Computed values

| Formula | Symmetry | System | measured | Theory | Remark | Result |
|---|---|---|---|---|---|---|
| SnGe4Si7 | #156 | -1.5% equibiaxial strain in (0001) | - | r²SCAN | - | strain component in the direction normal to (0001) 0.660 % |
| TaNb2Mo8 | #12 | - | - | r2SCAN+SOC | - | density of states N(E) averaged over approximately E_F ± 0.4 eV 0.491 states/eV per atom |
| Pt5Ni | P4/mmm | spins alternating (110) planes | - | GGA-PBEsol | - | cell volume per atom 14.2 Å³ per atom |
| TaMnIr2 | #47 | - | - | PBEsol+DMFT | not the ground state | largest persistent d-electron local moment in the paramagnet 2.068 μ_B; largest unscreened (instantaneous) d-shell local moment 2.713 μ_B |
| TlPS3 | #71 | - | - | rSCAN | - | onset energy of strong light absorption (abs. coeff. 10/μm) 3.423 eV; spectral reflectance at 589 nm 21.63 %; refractive index at 589 nm 2.739; extinction coefficient k at 589 nm 0.020; refractive index at 193 nm 1.921; extinction coefficient k at 193 nm 1.523 |
| stannite Cu2ZnGeTe4 | - | [001]–[100] shear strain: +1.12% | - | GGA-PBEsol | - | E_strained − E_unstrained 0.366 meV/atom; shear component of the stress tensor 0.382 GPa |
| Ni5Pd | #123 | FM | - | MS-B86bl | - | magnetic moment per atom 0.64 μB/atom |
| YAlTa2O8 | #82 | - | - | r²SCAN | - | theoretical E_g 3.87 eV |
| L12 Fe3Ga | - | [111] axis strained by -2.25%, remaining dimensions unchanged | unstrained Fe3Ga (Fm-3m): ordered moment = 2.5 μB (for Fe) | WC | - | density of states N(E) averaged over approximately E_F ± 0.2 eV 0.650 states/eV per atom; avg. Fermi velocity v_F 2.822 10⁵ m/s; spin polarization near the Fermi level 6.75 %; largest local magnetic moment (spin contribution) 2.175 μ_B |
| Ru7Pt | #187 | - | - | GFN1-xTB (tight binding) | - | Voigt–Reuss–Hill shear modulus 69.89 GPa; isotropic Young's modulus in the Voigt–Reuss–Hill (VRH) scheme 186.2 GPa; single-crystal elastic constant C11 380.8 GPa; single-crystal elastic constant C12 124.2 GPa; single-crystal elastic constant C13 101.2 GPa; single-crystal elastic constant C33 275.0 GPa |
| Rb2GeSb2 | Ibam | - | - | rSCAN | doubtful: it includes the strain energy of another functional's geometry | formation energy from the elements -0.40 eV per atom |
| Mg2Si | Pnma | +1.6% uniaxial strain along [001], other dimensions held | - | HSE06 | - | density of states N(E) averaged over approximately E_F ± 0.4 eV 0.137 states/eV per atom |
| Ti4Rh4Sb3As | #215 | - | - | GGA-PBEsol | - | formation energy from the elements -0.84 eV per atom |
| GeHf4C4Sn | #82 | - | - | MGGAC | - | effective mass of electrons 1.33 m_0 |
| BaAu2HfTe4 | #23 | - | - | PET-OMAD-S (machine-learned potential) | - | cell volume per atom 32.4 Å³ per atom |
| SbICl6 | #113 | - | - | rev-vdW-DF2 | doubtful | hole eff. mass (directional harmonic avg.) 3.862 m_0 |